First-principles data

zinc-blende InAs [F-43m]
functional: GGA-PBEsol
atomic volume: 28.3 Å³ per atom
observed: volume = 27.79 Å³/atom (diffraction)

zinc-blende SiGe [F-43m]
functional: GGA-PBE
remark: doubtful: it includes the strain energy of another functional's geometry
E<sub>form</sub>: 0.04 eV/atom

GaSn intermetallic [P6<sub>3</sub>/mmc], (10-10) facet, 7.6 Å film
functional: PET-OMat-S (machine-learned potential)
E<sub>surf</sub>: 0.43 J/m²

WMoTe<sub>4</sub> (tungsten molybdenum telluride) [Cm], 2D sheet, 2 layers
functional: HSE06@PBE
calculated band gap E<sub>g</sub>: 1.48 eV